crystal & space group & case & theory & remark & result & expt. \\
\hline
Cd$_{3}$Mg$_{3}$Se$_{2}$Te$_{4}$ & Cm, no. 8 & - & MACE-MPA-0 (machine-learned potential) & - & E$_{form}$ -0.76 eV atom⁻¹ & - \\
CrPb & P2$_{1}$3, no. 198 & - & GGA-PBEsol & not the ground state & E$_{form}$ 0.75 eV atom⁻¹ & - \\
UGe3 & Pm-3m & - & LDA (VWN) & - & DOS within ~0.2 eV of E$_{F}$ 0.966 states/eV per atom; mean carrier speed at the Fermi energy 3.406 10⁵ m/s & - \\
SrV$_{2}$O$_{4}$ & Cmcm, no. 63 & - & GGA-PBEsol & doubtful & largest local spin magnetic moment μ$_{spin}$ 1.429 Bohr magnetons & - \\
RhCo$_{3}$Ni$_{2}$ & Amm2, no. 38 & -1.2% biaxial strain parallel to (001) & GGA-PBEsol & - & magnetization M 1.21 Bohr magnetons per atom & - \\
Cs$_{2}$Rh$_{2}$NiS$_{4}$ & Fmmm, no. 69 & - & GGA-PBEsol & - & magnetization M 0.06 Bohr magnetons per atom & - \\
CdAlPTe & R3m & - & MVS & - & direction-averaged hole mass m$_{h}$ (harmonic mean) 0.375 mₑ & - \\
Zr$_{4}$Ir$_{7}$Ge$_{6}$ & Im-3m, no. 229 & - & DFT-LDA & doubtful: it includes the strain energy of another functional's geometry & E$_{form}$ -0.82 eV atom⁻¹ & - \\
C$_{20}$H$_{14}$N$_{4}$ & P-1, no. 2 & - & PET-OMAD-S+D3(BJ) (machine-learned potential) & - & mean atomic volume 9.3 Å³/atom & volume = 10.10 Å³/atom (150 K, diffraction) \\
CoIrAgAl$_{3}$ & I4/mmm, no. 139 & - & GGA-PBEsol & - & DOS within ~0.4 eV of E$_{F}$ 0.384 states/eV per atom; VRH shear modulus G 57.40 GPa; Hill-averaged Young's modulus 153.1 GPa; elastic constant C$_{11}$ 273.1 GPa; elastic constant C$_{12}$ 91.80 GPa; elastic constant C$_{13}$ 142.1 GPa & - \\
AgNCO & P2$_{1}$/m, no. 11 & at 1.5 gigapascals & HSE06+D3 & - & theoretical lowest direct bandgap 4.642 eV & - \\
NaFeCr$_{2}$O$_{8}$ & C2/m, no. 12 & - & B3PW91 & - & largest local spin magnetic moment μ$_{spin}$ 4.173 Bohr magnetons & - \\